compound & symmetry & case & method & remark & result & lab value \\
\hline
ZrSnO4 (zirconium tin oxide) & Cmmm & -3% (010) biaxial strain & PBEsol & - & longest Sn–X distance (X = first-shell neighbor) 2.067 Å & - \\
YScN2 (yttrium scandium nitride) & P4/mmm & - & LDA & - & E_f -2.20 eV atom⁻¹ & - \\
Ca2AgGe (calcium silver germanide) & P4/mmm & - & PBE+D3 & doubtful: the average over energy may be far from the value at the Fermi level itself, and can even change the other way & DOS near E_F (about ±0.4 eV) 0.376 states/eV per atom & - \\
PdFe5 & P-6m2 & on the lattice of PdNi5 & revPBE & - & DOS near E_F (about ±0.2 eV) 1.144 states/eV per atom; spin polarization P close to the Fermi level -73.18 %; highest spin moment of any atom 2.687 Bohr magnetons & - \\
NiAs-type platinum monobismuthide & - & - & LDA & doubtful & DOS near E_F (about ±0.2 eV) 0.479 states/eV per atom & - \\
ordered Si0.5Ge0.5O2 & I41md & - & PET-MAD-S 1.6 (machine-learned potential) & without LO-TO splitting & highest phonon wavenumber at q = 0 (without LO–TO splitting) 897 1/cm & - \\
silver chloride & P63mc & - & PBEsol & - & mean atomic volume 25.5 A^3/atom & AgCl (Fm-3m): volume = 21.33 Å³/atom (diffraction) \\
vacancy-ordered double perovskite cesium hexachlorotitanate & - & P = 4.5 GPa & TASK & - & conduction-band effective mass 2.37 m_0 & - \\